Calculated properties

Pt3YP in Pm, selenium atom occupying a phosphorus lattice site, 1 in 6
functional: hybrid DFT (HSE06)
DOS within ~0.4 eV of EF: 0.379 states/eV per atom

TaB2 in P-3m1, copper atom occupying a tantalum lattice site, 1 in 18
functional: optB88-vdW
DOS within ~0.4 eV of EF: 0.293 states/eV per atom

Ga3AuLa3Ge2(10-10) surface in P-62m, 6.3 Å film
functional: PET-MAD-S 1.6 (machine-learned potential)
surface energy: 0.90 J/m²

FeTiBa2O6 in Fm-3m, neutral iron vacancy, 40-atom cell
functional: hybrid DFT (HSE06)
DOS within ~0.4 eV of EF: 0.114 states/eV per atom
spin polarisation near the Fermi level: 99.39 %
total spin magnetic moment of the cell: 8 Bohr magnetons
largest single-site spin moment (m_max): 3.117 Bohr magnetons

HfSb2(101) surface in I4/mcm, 6.8 Å film
functional: optPBE-vdW
electron work function: 4.59 eV

La6SbAs5 in C2/m
functional: DFT-PBEsol
V/N: 29.3 Å3/atom

YFBr2 in Immm, two-dimensional structure, 4 layers
functional: HSEsol
computed E_gap: 4.83 eV

TaHfN in P4/nmm
functional: vdW-DF-cx
DOS within ~0.2 eV of EF: 0.478 states/eV per atom

NiCuAl4 in P-3m1
functional: MACE-MPA-0 (machine-learned potential)
formation energy from the elements: -0.20 eV per atom

pyrochlore-type In2Si2O7
functional: hybrid DFT (HSE06)
computed E_gap: 3.70 eV

Ca2Cu2AsSb in P-6m2, neutral As interstitial, 24-atom cell
functional: r2SCAN+SOC
DOS within ~0.4 eV of EF: 0.252 states/eV per atom

AlIn2ScN4 in R3m
functional: SG4
computed maximum gap around the Fermi energy: 1.534 eV
computed highest occupied to lowest unoccupied eigenvalue gap: 1.534 eV

In7AgBa2 in C222
functional: DFT-PBEsol
DOS within ~0.4 eV of EF: 0.375 states/eV per atom

Ba4As in Pm-3m
functional: rev-vdW-DF2
ν_VRH: 0.304

TlAuS2(100) surface in P4/mbm, 3.7 Å film
functional: vdW-DF3-opt2
EA: 4.93 eV

Fe8TiY3 in Cm, aluminum atom occupying an iron lattice site (site 2 of 4), 1 in 24
functional: PET-OMat-S (machine-learned potential)
substitution energy E_sub: -0.55 eV

TlHfSe2Cl in P21/m, (100) surface, 8.2 Å film
functional: WC
EA: 3.94 eV

TiW2 in I4/mmm
functional: r2SCAN+SOC
DOS within ~0.2 eV of EF: 0.895 states/eV per atom
⟨vF⟩: 4.395 10⁵ m/s

Mo2Ta2S5Se3 in P3m1
functional: rVV10
DOS within ~0.4 eV of EF: 0.389 states/eV per atom

PbGe2Br6 in C2/m, sheet, 2 layers
functional: DFT (r2SCAN)
hole effective mass mh* harmonically averaged over directions: 1.688 m₀

RbFeS2 in Immm, Mg substituting for Fe, 1 in 8
functional: DFT (LDA)
remark: doubtful: it includes the strain energy of another functional's geometry
substitution energy E_sub: 0.29 eV

1T''-VTe2, two-dimensional structure, 1 layer
functional: DFT (LDA)
electron work function: 4.92 eV
experiment: VTe2 (P-3m1): work function 4.7 eV (film, 1 layer, (001) face, 300 K, synchrotron photoemission)

half-Heusler IrTiAs(110) surface in F-43m, 6.2 Å film
functional: HISS+SOC
computed Eg^dir: 0.521 eV

KCrC4H4O10 in C2/m, neutral oxygen vacancy (site 2 of 3), 40-atom cell
functional: PBEsol+DMFT
largest long-lived d-shell local moment in the paramagnetic state: 3.069 Bohr magnetons
largest instantaneous d-electron local moment: 3.235 Bohr magnetons